DFT results

Calculations on bcc Fe (Im-3m, No. 229) with DFT (PBE) yield a cell volume per atom of 11 Å³ per atom. In experiments on it, the volume is 11.64 Å³/atom (10 K, diffraction).

Calculations on a (110) film of InAs (about 11 Å thick, with Sb for the outermost As) with HSE06@PBE yield an EA of 3.9 eV.

Calculations on the (001) surface of orthorhombic Mg2ZnO3 (Immm, No. 71) (4.5 Å film) with DFT (PBEsol) yield a specific surface energy of 2.4 J m⁻².

With DFT (PBEsol), we obtain for Mg substituting for Si (next to 1 Ge and 3 Si) in Si2CGe (R3m) (1 in 14) a D(E) averaged from about 0.4 eV below to about 0.4 eV above EF of 0.173 states/eV per atom.

With PBE+D3(BJ), we obtain for rhombohedral Sb2SeTe2 (R3m, No. 160) a lattice constant a of 4.195 Å and a unit-cell edge length c of 29.06 Å.

With DFT (LDA), we obtain for a neutral Au-site vacancy in tetragonal BaAu2O4 (I4_1/a, No. 88) (28-atom cell) a net spin magnetic moment per cell of 3 μB and a highest spin moment of any atom of 0.378 μB.

Calculations on tetragonal Co3Pt2Cu3 (P4mm, No. 99) with WC yield a D(E) averaged from about 0.4 eV below to about 0.4 eV above EF of 0.880 states/eV per atom, a spin polarization near the Fermi level of -50.19 % and a highest spin moment of any atom of 1.725 μB.

Calculations on the (010) surface of marcasite-type OsP2 (Pnnm) (11.8 Å film) with AM05 (remark: doubtful: it includes the strain energy of another functional's geometry) yield a specific surface energy of 2.2 J m⁻².

With DFT (r2SCAN), we obtain for the (010) surface of orthorhombic AlBN2 (Pmc2_1, No. 26) (15.1 Å film) an ionization energy of 5.4 eV.

Calculations on In4P3N (P-43m) with DFT (r2SCAN) yield a Hill shear modulus of 35.77 GPa, a VRH Young's modulus of 93.33 GPa, an excess enthalpy over a mechanical mixture of F-43m InP and F-43m InN of 105.8 meV atom⁻¹, a Hill-averaged Poisson ratio of 0.304, a Vickers hardness HV from an empirical formula of 5.402 GPa and a longitudinal acoustic velocity (polycrystalline average) of 4.976 km s⁻¹.

With DFT (LDA), we obtain for Mn substituting for Co (next to 4 Co, 4 Ni and 4 Pt) in FeCo3PtNi3 (P-4m2) (1 in 12) a D(E) averaged from about 0.4 eV below to about 0.4 eV above EF of 1.199 states/eV per atom, a spin polarization near the Fermi level of -41.24 %, a net spin magnetic moment per cell of 39.75 μB and a highest spin moment of any atom of 2.759 μB.

Calculations on a neutral Cd self-interstitial in cubic ZnCdIn4O8 (F-43m, No. 216) (28-atom cell, from the pure elements) with DFT (LDA) (remark: doubtful: it includes the strain energy of another functional's geometry) yield an E_f of 2.5 eV.